orthorhombic BiLi2NbO6 (Amm2) | PBE | a: 5.886 angstrom | b lattice parameter: 6.788 angstrom | c-axis lattice parameter: 7.703 angstrom | calculated density: 4.443 g/cm^3 | mean nearest-neighbour distance: 1.941 angstrom | average bond length from Nb to its 5 closest atoms: 1.961 angstrom
tetragonal CaCdO2 (P4/mmm), at a (001) biaxial strain of +3.6% | PBE | a: 3.521 angstrom | c-axis lattice parameter: 4.668 angstrom
tetragonal BaHf3O9Sr2 (P4/mmm), F_{O} defect (site 2 of 4), 1 in every 18 substituted | PBEsol | a: 4.114 angstrom | c-axis lattice parameter: 12.43 angstrom | mean dopant-site bond length (CN = 2): 2.239 angstrom | change in average atomic volume: 0.657 %
Y2ZrSiO7 (Cm) | LDA | a: 6.785 angstrom | b lattice parameter: 9.038 angstrom | c-axis lattice parameter: 5.145 angstrom | calculated density: 4.381 g/cm^3 | mean nearest-neighbour distance: 1.847 angstrom | average bond length from Zr to its 4 closest atoms: 1.960 angstrom
rhombohedral CdMgO4Zn2 (R3m), N_{O} defect (next to 4 Zn), 6.25% N-doped, at a (0001) biaxial strain of +0.75% (ordered structure's axes) | PBE | a: 3.364 angstrom | c-axis lattice parameter: 33.03 angstrom | mean dopant-site bond length (CN = 4): 1.988 angstrom | change in average atomic volume: -0.114 %
rhombohedral Si3Sn (R3m), P_{Si} defect (next to 4 Si), 1 in every 21 substituted | PBE | a: 4.081 angstrom | c-axis lattice parameter: 19.92 angstrom | mean dopant-site bond length (CN = 4): 2.432 angstrom | change in average atomic volume: -0.127 %
orthorhombic NbSi4Ti (F222) | PBEsol | a: 4.783 angstrom | b lattice parameter: 8.258 angstrom | c-axis lattice parameter: 8.567 angstrom | calculated density: 4.968 g/cm^3 | mean nearest-neighbour distance: 2.533 angstrom | minimum distance between any two atoms: 2.516 angstrom
tetragonal lanthanum niobate, Ti_{Nb} defect, 1 in every 4 substituted | PBE | a: 5.415 angstrom | c-axis lattice parameter: 11.75 angstrom | mean dopant-site bond length (CN = 4): 1.852 angstrom | change in average atomic volume: -0.604 %
orthorhombic Al5CuW2 (Cmmm), Li_{Cu} defect, +1.6% (110) epitaxial strain, dopant fraction 1/4 | PBE | a: 5.331 angstrom | b lattice parameter: 5.435 angstrom | c-axis lattice parameter: 8.382 angstrom | mean dopant-site bond length (CN = 12): 2.741 angstrom | change in average atomic volume: 0.024 %
infinite-layer CaCuO2, Ag_{Cu} defect, 25% Ag substitution | PBE | a: 3.956 angstrom | c-axis lattice parameter: 3.191 angstrom | mean dopant-site bond length (CN = 4): 2.094 angstrom | change in average atomic volume: 3.873 %
Mo4SSe7 (Pm), Cl substituting for Se (site 5 of 7), 1 in 14 | rev-vdW-DF2 | a: 5.671 angstrom | b lattice parameter: 3.280 angstrom | c-axis lattice parameter: 12.90 angstrom | mean dopant-site bond length (CN = 3): 2.527 angstrom | change in average atomic volume: -0.884 %
monoclinic Al3Ga3In2N8 (Pm), Mn_{Al} defect (site 2 of 3), 1 in every 6 substituted | PBEsol | a: 7.635 angstrom | b lattice parameter: 3.250 angstrom | c-axis lattice parameter: 7.779 angstrom | mean dopant-site bond length (CN = 4): 1.984 angstrom | change in average atomic volume: 0.549 %
monoclinic AgCu2Ni (P21/m), Li_{Cu} defect (next to 9 Cu and 3 Ni), 25% Li substitution | PBEsol | a: 4.568 angstrom | b lattice parameter: 2.633 angstrom | c-axis lattice parameter: 8.544 angstrom | mean dopant-site bond length (CN = 12): 2.573 angstrom | change in average atomic volume: 1.066 %
tetragonal BrKO4 (I41/a) | PBEsol | a: 5.524 angstrom | c-axis lattice parameter: 13.06 angstrom | calculated density: 3.050 g/cm^3 | mean nearest-neighbour distance: 1.850 angstrom
hexagonal MoS4Ta (P-6m2) | rev-vdW-DF2 | a: 3.246 angstrom | c-axis lattice parameter: 12.25 angstrom
monoclinic Ge5N8Si (Pm), Sb_{Ge} defect (site 2 of 5), 10% Sb substitution | r2SCAN | a: 7.912 angstrom | b lattice parameter: 3.099 angstrom | c-axis lattice parameter: 7.987 angstrom | mean dopant-site bond length (CN = 4): 2.033 angstrom | change in average atomic volume: 2.538 %
In2Ga3As5 (R3m) | PBEsol | a: 4.124 angstrom | c-axis lattice parameter: 50.69 angstrom | calculated density: 5.426 g/cm^3 | mean nearest-neighbour distance: 2.496 angstrom | minimum distance between any two atoms: 2.446 angstrom
GaAlP2 (R3m) | PBEsol | a: 3.838 angstrom | c-axis lattice parameter: 19.32 angstrom
ScAlN2 (P3m1) | PBEsol | a: 3.328 angstrom | c-axis lattice parameter: 5.099 angstrom
trigonal Cd2MgTe3 (P3m1) | PBE | a: 4.658 angstrom | c-axis lattice parameter: 11.38 angstrom | calculated density: 4.907 g/cm^3 | mean nearest-neighbour distance: 2.842 angstrom | minimum distance between any two atoms: 2.820 angstrom
tetragonal BaCdFSb (P4/nmm) | PBE | a: 4.642 angstrom | c-axis lattice parameter: 9.928 angstrom [observed: a = 4.579 Å (single crystal, 200 K, single-crystal diffraction)]
calcite-type vanadium borate, Ti_{V} defect, 1 in every 8 substituted | PBEsol | a: 4.611 angstrom | c-axis lattice parameter: 14.43 angstrom | mean dopant-site bond length (CN = 6): 2.001 angstrom | change in average atomic volume: 0.715 %
monoclinic N2P2Sn3 (P21/m), S_{P} defect (5-fold site), 1 in every 8 substituted | PBEsol | a: 8.237 angstrom | b lattice parameter: 3.933 angstrom | c-axis lattice parameter: 9.374 angstrom | mean dopant-site bond length (CN = 5): 2.774 angstrom | change in average atomic volume: 1.157 %
zinc metagermanate ilmenite | PBE | a: 5.042 angstrom | c-axis lattice parameter: 14.06 angstrom [observed: a = 4.957, c = 13.86 Å (ilmenite type, high-pressure phase)]
monoclinic SSeSn (C2/m), Nb_{Sn} defect (next to 2 S and 4 Se), 25% Nb substitution | PBE+D3(BJ) | a: 13.27 angstrom | b lattice parameter: 3.743 angstrom | c-axis lattice parameter: 6.441 angstrom | mean dopant-site bond length (CN = 6): 2.567 angstrom | change in average atomic volume: -2.546 %
orthorhombic Cd2HgS3 (Imm2), In_{Cd} defect, -0.75% (001) epitaxial strain, dopant fraction 1/10 | PBEsol | a: 4.104 angstrom | b lattice parameter: 12.30 angstrom | c-axis lattice parameter: 5.954 angstrom | mean dopant-site bond length (CN = 4): 2.501 angstrom | change in average atomic volume: 0.917 %
InGaAl4N6 (P3m1), Mg substituting for Al (site 3 of 4), 1 in 16 | PBE | a: 3.217 angstrom | c-axis lattice parameter: 15.75 angstrom | mean dopant-site bond length (CN = 4): 2.062 angstrom | change in average atomic volume: 0.761 %
CdI2-type hafnium diselenide | PBE+D3(BJ) | a: 3.717 angstrom | c-axis lattice parameter: 6.088 angstrom | calculated density: 7.668 g/cm^3 | mean nearest-neighbour distance: 2.669 angstrom | average bond length from Se to its 3 closest atoms: 2.669 angstrom [observed: a = 3.742, c = 6.16 Å, density 7.46 g/cm³]
GeSi2 (I-4m2) | r2SCAN | a: 3.895 angstrom | c-axis lattice parameter: 16.52 angstrom | calculated density: 3.413 g/cm^3 | mean nearest-neighbour distance: 2.379 angstrom | average bond length from Ge to its 4 closest atoms: 2.395 angstrom
ScNi2 (Fd-3m) | r2SCAN | a: 6.857 angstrom [observed: a = 6.926 Å (C15 Cu2Mg type)]
trigonal Al5BN4P2 (P3m1), S_{P} defect (3-fold site), 1 in every 8 substituted | LDA | a: 3.151 angstrom | c-axis lattice parameter: 16.37 angstrom | mean dopant-site bond length (CN = 3): 1.998 angstrom | change in average atomic volume: -0.146 %
orthorhombic GeMoSi7W3 (Amm2), Hf_{W} defect (next to 10 Si), 1 in every 6 substituted | PBE | a: 3.258 angstrom | b lattice parameter: 6.521 angstrom | c-axis lattice parameter: 16.00 angstrom | mean dopant-site bond length (CN = 10): 2.687 angstrom | change in average atomic volume: 2.091 %